Simulation summary

With DFT (PBE), we obtain for ZrTa4C5 (R-3m) (at 5 GPa) a density of states within about 0.2 eV of the Fermi level of 0.277 states/eV per atom. With rigid-ion Morse (force field), we obtain for Ba2SrZr3O9 (P-3m1) (remark: without LO-TO splitting) a top optical phonon of 930 cm-1. Calculations on Eu2NiMoO6 (Fm-3m) with PBE+U yield an energy of formation of -2.48 eV/atom. With PBE0@PBE, we obtain for Ga3AlN4 (P3m1) (strained +1.2% in shear between [0001] and [1-100]) a calculated smallest direct gap of 4.137 eV. Measurements on Ga3AlN4 (alloy, P63mc) find a band gap of 3.95 eV (film, 106 nm, 300 K, spectroscopic ellipsometry). With DFT (PBE), we obtain for cubic cadmium sulphide (F-43m) (+1% strain applied along the [111] axis) an energy relative to the unstrained cell of 0.475 meV/atom and a uniaxial stress, positive in tension of 0.684 GPa. Calculations on ScInN2 (P4/mmm) (+2% uniaxial strain along [001]) with DFT (PBEsol) yield a lattice constant a of 3.197 Å, a lattice constant c of 4.692 Å, a density of 6.502 g/cm³, a mean distance to the nearest neighbour of 2.261 Å, a shortest distance from Sc to its first shell of neighbours of 2.261 Å and a longest distance from Sc to its first shell of neighbours of 2.346 Å. Calculations on In4PN3 (P-43m) with GFN1-xTB (tight binding) yield a Vickers hardness (empirical estimate) of 3.681 GPa, a longitudinal speed of sound in a polycrystal of 4.322 km/s, a transverse speed of sound in a polycrystal of 2.082 km/s and an elastic Debye temperature of 258.2 K. With DFT-LDA, we obtain for AlCu (R-3m) (constrained to the PtCu lattice) a density of states within about 0.2 eV of the Fermi level of 0.342 states/eV per atom.